- tantalum tin sulfide TaSn2S6 (P-3m1): LDA average volume per atom 20.2 Å^3/atom
- ordered InP0.75As0.25 (R3m): PBEsol average volume per atom 26.1 Å^3/atom
- TaCuAl10 intermetallic (R-3), +2% uniaxial strain along [0001]: PBEsol average volume per atom 15.8 Å^3/atom
- pyrite-type RuS2, +0.75% biaxial strain in the (001) plane: PET-OMat-S (machine-learned potential) average volume per atom 15.2 Å^3/atom; vs expt.: unstrained RuS2 (Pa-3): volume = 14.72 Å³/atom (diffraction)
- ordered Sn0.75Ge0.25O2 (Pmmm): revPBE+D3 average volume per atom 12.1 Å^3/atom
- PdIn intermetallic (Pm-3m), at 3 GPa: PET-OMAD-S (machine-learned potential) average volume per atom 16.7 Å^3/atom
- ordered Sn0.5Ge0.25Si0.25 (C2/m): vdW-DF-cx average volume per atom 28.6 Å^3/atom
- LaLuSc2O6 (I-42m): SevenNet-l3i5 (machine-learned potential) average volume per atom 12.8 Å^3/atom
- tungsten titanium vanadium oxide WTiV2O8 (P2/m), +1.5% uniaxial strain along [001]: MACE-MPA-0 (machine-learned potential) average volume per atom 11.2 Å^3/atom
- scandium gallium aluminum nitride Sc3GaAl2N6 (Amm2), -1.2% biaxial strain in the (100) plane: r2SCAN average volume per atom 11.7 Å^3/atom
- AsLa2O8Ta (Cm), -3% biaxial strain in the (001) plane: CHGNet 0.3.0 (machine-learned potential) average volume per atom 13.0 Å^3/atom
- GeHgO3 (R32): WC average volume per atom 11.8 Å^3/atom